Computed values

- scheelite-type strontium molybdate, +0.75% biaxial strain in the (001) plane: PET-MAD-S 1.6 (machine-learned potential) volume 14.7 Å³/atom; vs experiment: unstrained SrMoO4 (I41/a): volume 14.64 Å³/atom (298 K, diffraction)
- YAgGe in P63mc: PBEsol volume 20.4 Å³/atom